Calculations on In2AlP2As in P3m1 with PBE yield a calculated E_gap of 0.8 eV.
Calculations on Li2AuGe in F-43m with PBEsol yield an electronic DOS in a window of about ±0.2 eV centered on the Fermi energy of 0.256 states/eV per atom, a mean Fermi speed of 9.759 10⁵ m/s, a Hill shear modulus of 35.81 GPa, an E_VRH of 92.16 GPa, an elastic stiffness constant C11 of 90.31 GPa and an elastic stiffness constant C12 of 62.88 GPa.
With PET-OMAD-S (machine-learned potential), we obtain for zinc-blende ZnS a longitudinal sound velocity v_l (polycrystalline) of 5.346 km/s, an isotropic aggregate V_S of 2.820 km/s and a Debye temperature from elastic wave velocities of 350.3 K. In experiments on ZnS (F-43m), the longitudinal speed of sound is 5.38 km/s (sphalerite, isotropic polycrystalline average), the transverse speed of sound is 2.776 km/s (295 K, Voigt-Reuss-Hill average of measured elastic constants) and the Debye temperature is 315 K (zincblende).
Calculations on YSeH in P-6m2 (+0.8% uniaxial strain along [11-20]) with optB86b-vdW yield a calculated direct band gap of 1.895 eV.